BaI2 (space group P-62m, hexagonal)
functional: HSE06+D3
volume per atom: 39.6 Å3/atom
expt.: BaI2 (Pnma): volume 42.18 Å³/atom (diffraction)

Ac3AlO6 (space group Cmc21)
functional: HSE
volume per atom: 17.0 Å3/atom

Mg5Ni2O8 (space group P-1, triclinic)
functional: r2SCAN+U
volume per atom: 9.6 Å3/atom

Si2O(SO4)3 (space group R-3c)
functional: r²SCAN
volume per atom: 16.2 Å3/atom

Ti4MoC5 (space group I4/m, tetragonal)
functional: r²SCAN
volume per atom: 10.1 Å3/atom

FeAsO4 (space group F-43m, cubic)
functional: r2SCAN+U
volume per atom: 22.3 Å3/atom
expt.: FeAsO4 (P21/c): volume 12.36 Å³/atom (diffraction)

BaCuO2 (space group I4/mmm, tetragonal)
functional: r²SCAN
volume per atom: 15.3 Å3/atom

DyAuSi (space group P63mc, hexagonal)
functional: r²SCAN
volume per atom: 20.4 Å3/atom

Th3P4-type Ce3S4
functional: GGA-PBE
volume per atom: 22.4 Å3/atom

Ba2NBr (space group R-3m, rhombohedral)
functional: HSE
volume per atom: 29.3 Å3/atom

NaAl(BF4)F3 (space group R3, rhombohedral)
functional: r²SCAN
volume per atom: 17.2 Å3/atom

Zr3Nb2Si3C (space group P63/mcm, hexagonal)
functional: GGA-PBE
volume per atom: 16.1 Å3/atom